{"compound": "tetragonal germanium disulphide", "space_group": "I4̄2d", "system": "(110) surface plane, 9.8 Å thick layer", "method": "HSE06 hybrid DFT", "electron affinity (EA) [eV]": 4.29}
{"compound": "SnSiS₂Se₂", "system": "sheet", "method": "r2SCAN meta-GGA", "remark": "doubtful", "electron affinity (EA) [eV]": 5.75}
{"compound": "InGa2AlAs4", "space_group": "R3m", "system": "(11-20) surface, 8.3 Å film", "method": "AM05", "electron affinity (EA) [eV]": 3.71}
{"compound": "Ga3PAs2", "space_group": "Imm2", "system": "(010) surface, 18.0 Å film", "method": "HSE06 hybrid DFT", "electron affinity (EA) [eV]": 3.70}
{"compound": "indium(II) sulfide", "space_group": "R3m", "system": "sheet, 4-layer slab", "method": "r²SCAN+D3(BJ)", "remark": "doubtful", "electron affinity (EA) [eV]": 4.74}
{"compound": "fluorite CdF2", "space_group": "Fm-3m", "system": "(110) surface, 3.8 Å film", "experimental value": "CdF2 (fluorite, Fm-3m): electron affinity = 4 eV (single crystal, photoemission yield)", "method": "DFT (PBEsol)", "electron affinity (EA) [eV]": 4.57}
{"compound": "monoclinic indium(II) selenide", "space_group": "C2/m", "system": "sheet, 1-layer slab", "experimental value": "InSe (layered, R3m): electron affinity = 4.45 eV (few layers)", "method": "HSE06@PBE", "electron affinity (EA) [eV]": 3.46}
{"compound": "Sn2Ge2C", "space_group": "Cm", "system": "(010) surface, 5.9 Å film", "method": "DFT (PBE)", "electron affinity (EA) [eV]": 3.92}
{"compound": "germanium", "system": "(001) surface plane, film thickness: 8.5 Å, termination: H", "method": "DFT (PBEsol)", "electron affinity (EA) [eV]": 3.60}
{"compound": "M'-yttrium orthotantalate", "space_group": "P2/c", "system": "(010) surface plane, 5.5 Å thick layer", "method": "DFT-LDA", "electron affinity (EA) [eV]": 3.24}
{"compound": "Mo3S4Se2", "space_group": "Cm", "system": "sheet, 2 layers", "method": "PBE+D3(BJ)", "remark": "doubtful", "electron affinity (EA) [eV]": 4.81}
{"compound": "ordered GeS₀.₅Se₀.₅", "space_group": "Pmc2₁", "system": "sheet, 3-layer slab", "method": "DFT-LDA", "remark": "doubtful", "electron affinity (EA) [eV]": 3.78}
{"compound": "ordered Ge₀.₅Si₀.₅O₂", "space_group": "P4̄2₁m", "system": "(001) surface plane, 5.6 Å thick layer", "method": "revPBE", "electron affinity (EA) [eV]": 5.01}
{"compound": "In₄AlP₂As₃", "space_group": "C2", "system": "(100) surface plane, 18.7 Å thick layer", "method": "SCAN", "electron affinity (EA) [eV]": 3.48}
{"compound": "gallium(III) antimonide", "system": "(110) surface plane, 4.4 Å thick layer", "experimental value": "electron affinity = 4.06 eV (single crystal, (110) face, photoelectric threshold minus gap)", "method": "HSE06 hybrid DFT", "electron affinity (EA) [eV]": 3.65}
{"compound": "ordered Ga₀.₄Al₀.₆As", "space_group": "Cm", "system": "(112̄0) surface plane, 6.0 Å thick layer", "method": "HSE06 hybrid DFT", "electron affinity (EA) [eV]": 4.74}